Calculated properties

When Cu2TaNbO6 (R-3) is calculated with PBEsol, the mean atomic volume is 10.9 Å3/atom.
We ran r2SCAN on WMo2N3 (P-6m2) and found that its mean atomic volume is 10.0 Å3/atom.
We ran PBE on Mn2PI (R-3m) and found that its calculated lowest direct bandgap is 0.780 eV.
When Pb5Sn2S5Se2 (R3m) (biaxial ε_∥ = -1.5%, (10-10) plane) is calculated with PBE, the total energy per atom referenced to zero strain is 3.452 meV atom⁻¹ and the ⟨σ_∥⟩ (tension positive) is -1.370 GPa.
We ran PBEsol on ordered Ge0.5Si0.5O2 (Pmn21) and found that its m_h* (harmonic average over directions) is 1.270 m_0.
We ran PBE on mercury(II) selenide (P3221) and found that its m_h* (harmonic average over directions) is 2.431 m_0. As measured, HgSe (zinc blende, F-43m) has a hole mass of 0.78 m_e (single value).
When Pb3Sn2S2Se3 (R3m) is calculated with MACE-MPA-0 (machine-learned potential), the compression modulus is 33 GPa.
When vanadium(II) selenide (Cmcm) (biaxial ε_∥ = +1%, (001) plane) is calculated with PBEsol, the maximum site-projected spin moment is 1.972 μB, the total energy per atom referenced to zero strain is 0.884 meV atom⁻¹ and the ⟨σ_∥⟩ (tension positive) is 0.838 GPa.
We ran PBE0@PBE on Pb2ZrSnO6 (P4/mmm) and found that its calculated band gap is 4.22 eV.
We ran PBE on Hf3WO8 (P1) and found that its mean atomic volume is 11.5 Å3/atom.
We ran PBEsol on Ni3Sn2Sb2 (C2/m) (biaxial ε_∥ = -1%, (100) plane) and found that its mean atomic volume is 17.6 Å3/atom.
When Pb2SnTiO6 (R3m) (biaxial ε_∥ = +2%, (0001) plane) is calculated with PET-OMAD-S (machine-learned potential), the mean atomic volume is 13.3 Å3/atom.
When Mg3Zn4O7 (R3m) is calculated with PBE, the ΔE_f is -1.95 eV atom⁻¹.
When In3PAsSb (Imm2) is calculated with r2SCAN (remark: without LO-TO splitting), the highest phonon wavenumber at q = 0 (without LO–TO splitting) is 289 cm⁻¹.
When Ta2VN3 (P3) is calculated with r2SCAN, the mean atomic volume is 10.8 Å3/atom.
When TaNb2AsO10 (Pm) (P = 4 GPa) is calculated with r2SCAN, the calculated lowest direct bandgap is 1.273 eV.
We ran r2SCAN on Li8GeO6 (P63cm) and found that its mean atomic volume is 9.2 Å3/atom. As measured, it has a volume of 9.37 Å³/atom (diffraction).
We ran PBEsol on Ta3AlC2 (P63/mmc) (biaxial ε_∥ = +2%, (0001) plane) and found that its ε_zz (z normal to the (0001) plane) is -1.488 %.
We ran LDA on B2 nickel monoaluminide (Pm-3m) (biaxial ε_∥ = -1.5%, (111) plane) and found that its calculated band gap is 0.00 eV. In the lab, unstrained NiAl (CsCl structure, Pm-3m) shows a band gap of 0 eV (metallic, no gap).
We ran Stillinger-Weber (force field) on HgZn3S4 (P-4m2) (+1.2% biaxial strain in the (001) plane) and found that its lowest optical-branch frequency at the BZ center (negative for an imaginary mode) is 52.33 cm⁻¹.
When BST 50/50 (P4/mmm) is calculated with AM05, the CBM effective mass is 0.56 m_0.
When Si2CGe (P-6m2) (P = 4 GPa) is calculated with r2SCAN, the calculated band gap is 0.00 eV.
When B1 magnesium monoxide (+2% [111] uniaxial strain) is calculated with rigid-ion Morse (force field), the total energy per atom referenced to zero strain is 3.116 meV atom⁻¹ and the uniaxial normal stress (compression negative) is 5.295 GPa.
We ran PET-OMat-S (machine-learned potential) on BaSrHf2O6 (P4/mmm) (+2% [110] uniaxial strain) (remark: doubtful: the cells may differ in a second way, such as a distortion that only some of them made, so their differences needn't come from the stated change) and found that its mean atomic volume is 14.6 Å3/atom.
When Hf3Ru3As2P (P-6) (biaxial ε_∥ = -3%, (11-20) plane) is calculated with PBE, the electronic density of states near the Fermi level (within about 0.2 eV) is 0.560 states/eV per atom.
We ran LDA on InGaAl2As3Sb (P21) (P = 1.5 GPa) and found that its calculated band gap is 0.62 eV.
We ran r2SCAN on a sheet of TaSe2 (+1.2% biaxial strain in its plane) and found that its workfunction is 5.58 eV.
We ran SevenNet-l3i5 (machine-learned potential) on Na2TaNbO6 (Pm) and found that its mean atomic volume is 12.9 Å3/atom.
When ordered AlSe0.75S0.25 (P3m1) (biaxial ε_∥ = +1.6%, (0001) plane) is calculated with PBE+D3(BJ), the ε_zz (z normal to the (0001) plane) is -0.892 %.
We ran SevenNet-0 (machine-learned potential) on KCrAs2S7 (C2) and found that its isotropic shear modulus μ (Hill approximation) is 6.96 GPa, its modulus of elasticity (Hill average) is 18.02 GPa, its ν_H is 0.295, its longitudinal sound velocity v_l (polycrystalline) is 3.030 km s⁻¹, its aggregate shear-wave velocity V_S is 1.633 km s⁻¹ and its Debye temperature derived from elastic moduli is 181.1 K.
We ran PBEsol on delafossite copper indium oxide (remark: without LO-TO splitting) and found that its highest phonon wavenumber at q = 0 (without LO–TO splitting) is 655 cm⁻¹. In the lab, CuInO2 (R-3m) shows a highest zone-centre phonon of 678 cm⁻¹ (3-layer polytype, powder, Raman).
When Al2MoO6 (P42/mnm) is calculated with CHGNet 0.3.0 (machine-learned potential), the elastic stiffness c44 is 89.85 GPa, the ν_H is 0.291, the longitudinal sound velocity v_l (polycrystalline) is 8.057 km s⁻¹, the aggregate shear-wave velocity V_S is 4.371 km s⁻¹ and the Debye temperature derived from elastic moduli is 674.7 K.